Q: What does PBEsol give for Hf2Zr2GeO10 in R-3m, rhombohedral?
A: The formation energy is -3.0 eV/atom.

Task: estimate the WC result for TiWCO in R3m, rhombohedral (remark: doubtful: it includes the strain energy of another functional's geometry).
Answer: formation energy -1.2 eV/atom

Task: estimate the MACE-MPA-0 (machine-learned potential) result for Hg3S2Se in Cm, monoclinic.
Answer: formation energy -0.2 eV/atom

Task: estimate the r²SCAN result for YTaO4 in P-4m2 (remark: doubtful: it includes the strain energy of another functional's geometry).
Answer: formation energy -3.3 eV/atom
Measurements on YTaO4 (M' monoclinic, P2/c) find a formation enthalpy of -2067 kJ/mol, or -3.571 eV/atom (powder, 298 K, oxide melt solution calorimetry with literature oxide enthalpies).